How well do first-principles methods describe Sc2Te3 (Fddd)?

### Volume
| source | value | notes |
|---|---|---|
| vdW-DF2 | 32.84 Å³/atom | calculated |
| HSE06 | 30.12 Å³/atom | calculated |
| vdW-DF3-opt2 | 29.15 Å³/atom | calculated |
| PET-OMAD-S (machine-learned potential) | 28.54 Å³/atom | calculated |
| PBEsol | 28.46 Å³/atom | calculated |
| MACE-MPA-0 (machine-learned potential) | 30.77 Å³/atom | calculated |
| r²SCAN | 30.36 Å³/atom | calculated |
| r²SCAN+rVV10 | 29.7 Å³/atom | calculated |
| GAM | 32.17 Å³/atom | calculated |
| PET-OMat-S (machine-learned potential) | 30.4 Å³/atom | calculated |
| measured | 29.41 Å³/atom | 298 K, diffraction |